Calculated properties

When Ag2O3 (Fdd2) is measured, the density is 7.084 g/cm³. With r²SCAN, we obtain for disilver trioxide (No. 224) a lattice constant a of 5.022 Å, a density of 6.916 g/cm³ and a mean distance to the nearest neighbour of 2.175 Å.
In experiments on GeSe (gamma, hexagonal layered, P63mc), the highest zone-centre phonon is 269 cm⁻¹ (Raman spectroscopy). With r²SCAN, we obtain for rhombohedral germanium monoselenide (remark: without LO-TO splitting) a highest zone-center phonon frequency of 187 cm-1.
With GGA-PBE, we obtain for AlNO4 (P3121) a computed smallest direct gap of 5.757 eV.
Calculations on high quartz (silicon dioxide) (+4.5% strain along [1-100], no Poisson relaxation) with GGA-PBEsol yield an energy relative to the unstrained cell of 16.44 meV/atom and a uniaxial stress, positive in tension of 8.648 GPa.